HSE06@PBE predicts that Al4P3As [Cm] has a computed smallest direct gap of 2.465 eV.
LAK gives Ta2O5 [Cm] a computed band gap of 3.73 eV. When Ta2O5 (phase not stated) is measured, the band gap is 4.0 eV (approximate).
GGA-PBE gives HfWO5 [Amm2] a density of states within about 0.2 eV of the Fermi level of 0.082 states/eV per atom.
LDA gives B1 InN a volume of 12.4 Å³/atom. In the lab, InN (P63mc) shows a volume of 15.39 Å³/atom (diffraction).
PBE+D3(BJ) gives ZrSSe [P-3m1] (in the unit cell of SnSSe) (remark: doubtful) a mean electronic relative permittivity of 11.61.
PW91 predicts that an isolated sheet of ordered Cd0.5Zn0.5Cl2 has an electron affinity of 3.92 eV.
MACE-MPA-0 (machine-learned potential) gives Zr2NbO6 [P-3m1] a volume of 11.1 Å³/atom.
GFN1-xTB (tight binding) gives a sheet of NbS2 (+3% biaxial strain in its plane) a density of states within about 0.2 eV of the Fermi level of 1.553 states/eV per atom, an energy relative to the unstrained cell of 14.61 meV/atom and a mean in-plane stress, positive in tension of 2.281 N/m.
GGA-PBE gives galena (PbS) [Fm-3m] (+4.5% [110] uniaxial strain, lateral dimensions fixed) an energy relative to the unstrained cell of 14.09 meV/atom and a uniaxial stress, positive in tension of 3.608 GPa.
LDA predicts that InAlB2N4 [P3m1] (remark: doubtful: it includes the strain energy of another functional's geometry) has an energy of formation of -0.20 eV/atom.
GGA-PBEsol predicts that Ti2NbCu3 [P3m1] (P = 15 GPa) has a volume of 13.0 Å³/atom.
SCAN predicts that IrSe2 [P-3m1] ((0001)-plane biaxial strain: +1.2%) (remark: doubtful: it includes the strain energy of another functional's geometry) has an energy relative to the unstrained cell of 4.537 meV/atom.
PBE+D3(BJ) predicts that SnGe2SiO8 [C2/m] (-1% uniaxial strain parallel to [001]) has a hole mass (harmonic mean over directions) of 1.465 m_e.
PET-OMAD-S (machine-learned potential) gives AuGaTe2 [R-3m] a shear modulus (Hill average) of 28.58 GPa, a Young's modulus (Hill average) of 76.20 GPa, an elastic constant C11 of 112.5 GPa, an elastic constant C12 of 54.49 GPa, an elastic constant C13 of 63.40 GPa and an elastic constant C33 of 96.89 GPa.
GGA-PBEsol gives Ti5Ge3 [P6_3/mcm] (+3% uniaxial strain parallel to [0001]) a computed band gap of 0.00 eV. Experimentally, unstrained Ti5Ge3 (P63/mcm) has a band gap of 0 eV (metallic, no gap).
HSE06@PBE gives MgSn5O6 [P4mm] ((001)-plane biaxial strain: +1.2%) a computed smallest direct gap of 2.175 eV.
HSE06@PBE predicts that Ge2HfSiN4O2 [P1] (+1% uniaxial strain parallel to [010]) has a computed band gap of 4.19 eV.
PET-OMat-S (machine-learned potential) predicts that NiCoB2 [I-4m2] has a shear modulus (Hill average) of 118.2 GPa, a Young's modulus (Hill average) of 310.0 GPa, an elastic constant C11 of 368.4 GPa, an elastic constant C12 of 217.0 GPa, an elastic constant C13 of 202.6 GPa and an elastic constant C33 of 504.1 GPa.
r²SCAN predicts that ThTi2O6 [C2/c] (-1% uniaxial strain parallel to [010]) (remark: doubtful) has a hole mass (harmonic mean over directions) of 2.455 m_e.
GGA-PBEsol predicts that Mg2SiGeN4 [Pc] ((010)-plane biaxial strain: -0.75%) has a lattice constant a of 5.050 Å, a lattice constant b of 5.419 Å, a lattice constant c of 8.217 Å, a density of 3.836 g/cm³, a mean distance to the nearest neighbour of 1.838 Å and a shortest distance from Mg to its first shell of neighbours of 2.048 Å.
HSEsol gives HgMgSe2 [P3m1] a computed band gap of 1.05 eV.
GGA-PBE gives Co5Ni2Cu [P3m1] (in the unit cell of Co5Ag2Cu) a density of states within about 0.2 eV of the Fermi level of 1.071 states/eV per atom, a spin polarisation near the Fermi level of -68.36 % and a largest spin moment on one atom of 1.799 μB.
GGA-PBEsol predicts that an isolated sheet of Zn2PCl (in the unit cell of Zn2PBr) (remark: doubtful) has an ionization energy of 4.26 eV.
BLYP predicts that Cu2BiSb [P-6m2] has a volume of 22.8 Å³/atom.